Simulation summary

1. NaYF4 (R-3m): LDA unit-cell parameter a 3.822 Å, c-axis lattice parameter 18.23 Å, ρ_calc 4.060 g/cc, average nearest-neighbour interatomic distance 2.210 Å, minimum nearest-neighbour distance 2.108 Å; vs expt.: NaYF4 (β, fluorite structure, Fm-3m): density = 3.87 g/cm³ (298 K)
2. NbMoS3Se, sheet: PBE unit-cell parameter a 3.310 Å, lattice constant b 5.731 Å, out-of-plane distance between the outermost atoms 3.268 Å
3. Hf2ZrTiSi4 (Pm), Y substituting for Hf (site 2 of 2), under +4.5% of biaxial strain in the (001) plane (on the ordered crystal's own axes), 12.5% Y: PBEsol unit-cell parameter a 5.407 Å, lattice constant b 3.895 Å, c-axis lattice parameter 6.601 Å, avg. dopant–NN distance (7 neighbors) 2.805 Å, relative change in volume per atom 0.999 %
4. tetragonal ordered CsCl₀.₅Br₀.₅ (#123), substitutional O on the Cl site, site fraction 1/8: PBEsol unit-cell parameter a 5.908 Å, c-axis lattice parameter 4.171 Å, avg. dopant–NN distance (8 neighbors) 3.463 Å, relative change in volume per atom 0.676 %
5. eta2-AlCu (#12), substitutional Zn on the Cu site (site 3 of 3), site fraction 1/15: PBEsol unit-cell parameter a 12.01 Å, lattice constant b 4.064 Å, c-axis lattice parameter 6.869 Å, avg. dopant–NN distance (11 neighbors) 2.605 Å, relative change in volume per atom 0.923 %
6. tetragonal bismuth oxyselenide (#139): PBE unit-cell parameter a 3.927 Å, c-axis lattice parameter 12.40 Å, ρ_calc 9.186 g/cc, average nearest-neighbour interatomic distance 2.538 Å, minimum nearest-neighbour distance 2.342 Å; vs expt.: a = 3.891, c = 12.21 Å (quoted from Boller 1973)
7. W2MoReSe8 (Pmm2), P substituting for Se (site 1 of 4), 1 in 16: r2SCAN+D3(BJ) unit-cell parameter a 3.309 Å, lattice constant b 12.77 Å, c-axis lattice parameter 5.685 Å, avg. dopant–NN distance (3 neighbors) 2.417 Å, relative change in volume per atom -2.114 %
8. monoclinic HfSnS₂Se₂ (#5): PBE unit-cell parameter a 8.682 Å, lattice constant b 10.49 Å, c-axis lattice parameter 6.076 Å
9. ilmenite CdSnO3 (R-3): PBEsol unit-cell parameter a 5.493 Å, c-axis lattice parameter 14.99 Å, ρ_calc 7.098 g/cc, average nearest-neighbour interatomic distance 2.095 Å, average distance d_avg from Cd to the 6 nearest atoms 2.344 Å; vs expt.: a = 5.454, c = 14.968 Å (ilmenite); CdSnO3 (perovskite type, Pnma): density = 7.615 g/cm³ (X-ray cell volume)
10. monoclinic Al₄Hf₂C₅ (#12), substitutional Ta on the Hf site, site fraction 1/6: PBE unit-cell parameter a 5.747 Å, lattice constant b 3.318 Å, c-axis lattice parameter 13.77 Å, avg. dopant–NN distance (6 neighbors) 2.307 Å, relative change in volume per atom -0.911 %
11. germanium telluride, 2D sheet: PBEsol unit-cell parameter a 4.168 Å, lattice constant b 4.215 Å, out-of-plane distance between the outermost atoms 3.048 Å
12. trigonal SnSi₅Ge₆ (#156), substitutional B on the Si site (site 2 of 5), site fraction 1/20: PBEsol unit-cell parameter a 3.963 Å, c-axis lattice parameter 19.50 Å, avg. dopant–NN distance (4 neighbors) 2.165 Å, relative change in volume per atom -1.658 %
13. tetragonal niobium monohydride (#139): PBEsol unit-cell parameter a 3.159 Å, c-axis lattice parameter 3.922 Å, ρ_calc 7.970 g/cc, average nearest-neighbour interatomic distance 1.961 Å, minimum nearest-neighbour distance 1.961 Å; vs expt.: NbH (phase not stated): density = 7.6 g/cm³
14. rhombohedral ordered Hf₀.₈Zr₀.₂N (#166): PBEsol unit-cell parameter a 3.180 Å, c-axis lattice parameter 39.12 Å
15. Ir3Pt (Pmmn): PBEsol unit-cell parameter a 2.725 Å, lattice constant b 3.846 Å, c-axis lattice parameter 10.89 Å, ρ_calc 22.45 g/cc, average nearest-neighbour interatomic distance 2.687 Å, minimum nearest-neighbour distance 2.666 Å
16. 2H delafossite copper indium oxide, substitutional Cd on the Cu site, site fraction 1/8: PBEsol unit-cell parameter a 3.318 Å, c-axis lattice parameter 11.69 Å, avg. dopant–NN distance (2 neighbors) 2.123 Å, relative change in volume per atom 1.855 %
17. HfTi2VO8 (Cmm2): r²SCAN unit-cell parameter a 6.488 Å, lattice constant b 6.573 Å, c-axis lattice parameter 6.071 Å
18. wurtzite indium phosphide (#186): PBE unit-cell parameter a 4.203 Å, c-axis lattice parameter 6.896 Å, ρ_calc 4.589 g/cc, average nearest-neighbour interatomic distance 2.576 Å, minimum nearest-neighbour distance 2.576 Å; vs expt.: InP (F-43m): density = 4.787 g/cm³ (300 K); InP (P63mc): a = 4.142, c = 6.801 Å (nanostructure, X-ray diffraction)
19. tetragonal TiMoPd₂Si₄ (#123), substitutional Cd on the Pd site (next to 2 Pd, 8 Si and 4 Ti), site fraction 1/8: PBEsol unit-cell parameter a 4.124 Å, c-axis lattice parameter 6.590 Å, avg. dopant–NN distance (14 neighbors) 2.883 Å, relative change in volume per atom 1.554 %
20. Heusler MnCo₂Si (#225): LDA unit-cell parameter a 5.505 Å, ρ_calc 7.996 g/cc, average nearest-neighbour interatomic distance 2.384 Å, minimum nearest-neighbour distance 2.384 Å; vs expt.: a = 5.66 Å (polycrystal, 295 K, X-ray diffraction)
21. rhombohedral Ta₂MoCo₉ (#160): PBEsol unit-cell parameter a 5.067 Å, c-axis lattice parameter 18.40 Å, ρ_calc 12.03 g/cc, average nearest-neighbour interatomic distance 2.449 Å, average distance d_avg from Ta to the 12 nearest atoms 2.546 Å
22. willemite-II silicon nitride, substitutional C on the N site, doped with 12.5% carbon: PBE unit-cell parameter a 6.559 Å, avg. dopant–NN distance (3 neighbors) 1.830 Å, relative change in volume per atom 2.252 %
23. rhombohedral ZrGe₅N₈ (#166): LDA unit-cell parameter a 5.916 Å, c-axis lattice parameter 14.45 Å
24. trigonal MoSeTe (#164): PBE+D3(BJ) unit-cell parameter a 3.381 Å, c-axis lattice parameter 13.20 Å, ρ_calc 7.693 g/cc, average nearest-neighbour interatomic distance 2.593 Å, mean interlayer d-spacing 6.597 Å